Calculated properties

formula & symmetry & case & theory & remark & result & experiment \\
\hline
stoiberite (V$_2$Cu$_5$O$_{10}$) & - & - & r2SCAN+U & - & cell volume per atom 12 Å³ per atom & volume = 11.50 Å³/atom (diffraction) \\
potassium orthovanadate & Pnma, no. 62 & - & r2SCAN+rVV10 & - & shear modulus μ 17 GPa; Young's modulus of elasticity 45 GPa & - \\
AlGe$_2$Si$_2$As & Pmn2$_1$, no. 31 & temperature: 300 & PBEsol & - & maximum directional κ$_{lat}$ at T = 300 K from the phonon BTE with PBEsol force constants 66.17 W/(m·K); average lattice thermal conductivity of the isotopically pure crystal at 300 K (BTE, PBEsol) 59.46 W/(m·K); PBEsol-BTE ratio of four-phonon to total scattering for heat-transporting modes at T = 300 K 14.4 %; Λ$_{50}$ (PBEsol phonon BTE, 300 K) 591.0 nm; κ$_{lat}$ (a axis, 300 K, PBEsol BTE) 66.17 W/(m·K); b-axis lattice thermal conductivity κ$_{lat}$ at 300 K (PBEsol, phonon BTE) 42.40 W/(m·K) & - \\
BiCdSrCs$_2$As & Pmc2$_1$, no. 26 & - & PBE0 & - & calculated minimum vertical gap between the valence and conduction bands 1.23 eV; crystallographic density D$_x$ 5.63 g cm⁻³; decomposition energy (negative if stable) 98 meV per atom & - \\
NiHfSi & Pnma, no. 62 & - & r2SCAN & - & r2SCAN BTE mean free path Λ$_{50}$ at 50% thermal conductivity accumulation at 300 K 83.6 nm; four-phonon (4ph) share of scattering among the phonons responsible for heat transport at 300 K from the Peierls–Boltzmann equation in r2SCAN 3.9 % & - \\
BiGa$_4$Cu$_2$ & I4/mmm, no. 139 & - & PBEsol & - & ΔH$_f$ 0.0 eV per atom & - \\
AuPd$_2$Ra$_2$ & Cmce, no. 64 & - & r2SCAN, harmonic & - & minimum optical phonon frequency at q = 0 (r2SCAN, imaginary given as negative) 36 1/cm; highest zone-centre mode frequency from r²SCAN, neglecting LO–TO splitting 153 1/cm; softest cell-doubling zone-boundary phonon in r2SCAN (imaginary frequencies given as negative) 22 1/cm; max. imag. phonon freq. (r2SCAN, listed as negative, 0 if none) 0 1/cm; ω$_{max}$ (r2SCAN) 153 1/cm; mean vibrational frequency from the r²SCAN functional 73 1/cm & - \\
Ni$_3$Hg$_2$TeO$_8$ & P2/c, no. 13 & - & r2SCAN+U & - & largest local moment 1.68 μB; saturation magnetic polarisation J$_s$ 0.00 T; lowest energy among non-FM spin configurations, referenced to FM -4 meV per magnetic atom & - \\
VCdAgO$_4$ & Pnma, no. 62 & - & HSE06 & - & largest principal value of the lattice thermal conductivity tensor at 300 K (HSE06, phonon BTE) 1.34 W/(m·K) & - \\
K7CN2 & C2/m & - & PBEsol & - & calculated energy band gap 0.0 eV & - \\
BaTa2O6 & P4/mmm & - & HSE06 & - & calculated minimum vertical gap between the valence and conduction bands 4.01 eV & BaTa2O6 (tetragonal, P4/mbm): band gap = 3.8 eV \\
ZnPbP8 & P4/nmm & temperature: 600, doping: 19 & a constant relaxation time in r2SCAN with spin-orbit coupling & - & S (n$_e$ = 10¹⁹ cm⁻³, T = 600 K, constant τ) -157 uV/K; Seebeck coefficient at 600 K and a hole concentration of 10¹⁹ cm⁻³ in the constant relaxation time approximation 181 uV/K & - \\
TaCOF$_7$ & Cm, no. 8 & - & rev-vdW-DF2 & - & net spin moment 0.0 μ_B/atom & - \\
Hf$_7$Cs$_2$O$_{15}$ & C2/m, no. 12 & - & HSE06 & - & calculated energy band gap 6.1 eV & - \\
BaCdGeS4 & Fdd2 & - & r2SCAN+rVV10 & without LO-TO splitting & maximum zone-center phonon frequency (no LO-TO splitting) 417 1/cm & - \\
V$_3$Nb$_5$Ba$_2$O$_{11}$N & Amm2, no. 38 & - & r2SCAN & - & ΔH$_f$ -2.5 eV per atom & - \\
TiPbSr$_2$O$_6$ & P2$_1$/c, no. 14 & - & HSE06 & - & calculated energy band gap 2.2 eV & - \\
SnGeTe2 & Cm & temperature: 900, bands: hse06, carriers: holes, doping: 19 & r2SCAN's bands fitted to HSE06's (with spin-orbit coupling) & - & E$_g$ of the adopted band structure in HSE06 with spin-orbit interaction 0.58 eV & - \\
Ni$_2$PrB$_2$C & I4/mmm, no. 139 & (110)-oriented surface, nonmagnetic calculation & r2SCAN & - & specific surface energy 1.6 J m⁻² & - \\
TmFe4Si2 & Pnnm & (110) surface & r2SCAN & - & specific surface energy 2.0 J m⁻² & - \\
HfPbS$_3$ & Pnma, no. 62 & - & r2SCAN+rVV10 & - & crystallographic density D$_x$ 7.02 g cm⁻³; decomposition energy (negative if stable) 38 meV per atom; atomization energy per atom 5.14 eV per atom & density = 6.84 g/cm³ (orthorhombic, X-ray density) \\
K$_2$N$_4$O$_3$ & Pca2$_1$, no. 29 & - & r2SCAN+rVV10 & - & crystallographic density D$_x$ 2.29 g cm⁻³; decomposition energy (negative if stable) 75 meV per atom; atomization energy per atom 4.00 eV per atom & - \\
KCuTe & P63/mmc & - & r2SCAN+rVV10 & - & ΔH$_f$ -0.7 eV per atom & - \\
Ga$_2$InRu & P2$_1$/c, no. 14 & - & r2SCAN+rVV10 & - & ΔH$_f$ -0.3 eV per atom & - \\
NaSb$_5$Te$_8$ & P2/m, no. 10 & - & r2SCAN+rVV10 & - & net spin moment 0.0 μ_B/atom & - \\
InNaS$_2$ & R-3m, no. 166 & - & HSE06 & - & calculated energy band gap 2.8 eV & band gap = 2.3 eV \\
MgTe$_8$ & C2, no. 5 & - & r2SCAN+rVV10 & - & net spin moment 0.0 μ_B/atom & - \\
NaSbSe$_2$ & Fd-3m, no. 227 & carriers: both & HSE06 & - & HSE06 minimum same-k energy spacing from the lowest conduction band to the next near the conduction band minimum (up to 5 eV) 0.37 eV; smallest principal hole effective mass (HSE06) 1.22 mₑ; largest eigenvalue of the HSE06 hole effective mass tensor 1.22 mₑ; assured hole DOS mass m$_{dh}$ calculated with the HSE06 hybrid functional 7.61 mₑ; N$_v$*K* for holes (HSE06) 15.5; assured hole Fermi surface complexity factor (HSE06) 15.5 & - \\
Cu$_2$BaSiTe$_4$ & Cc, no. 9 & - & r2SCAN+rVV10 & - & shear modulus μ 20 GPa; Young's modulus of elasticity 50 GPa & - \\
MnCoSe$_2$ & I-42d, no. 122 & temperature: 300 & r2SCAN & without scattering by spins & max. principal κ$_L$ (300 K, BTE, r2SCAN) 12.78 W/(m·K); mean κ$_{lat}$ at 300 K with no phonon–isotope scattering (r2SCAN phonon BTE) 12.57 W/(m·K); κ$_L$ along a at 300 K (BTE, r2SCAN) 12.11 W/(m·K); κ$_L$ along b at 300 K (r2SCAN, phonon BTE) 12.11 W/(m·K); c-axis κ$_{lat}$ at 300 K from first-principles Boltzmann transport (r²SCAN) 12.78 W/(m·K) & - \\
PtZrGe & F-43m, no. 216 & - & r2SCAN with the gap of HSE06, with independent particles & - & film extinction coefficient at 365 nm 3.56; 365 nm refractive index (RI) of the film 4.43 & - \\
stannite CdCu$_2$SiTe$_4$ & I-42m, no. 121 & - & r2SCAN's bands fitted to HSE06's (with spin-orbit coupling) & - & E$_g$ of the adopted band structure in HSE06 with spin-orbit interaction 1.22 eV & - \\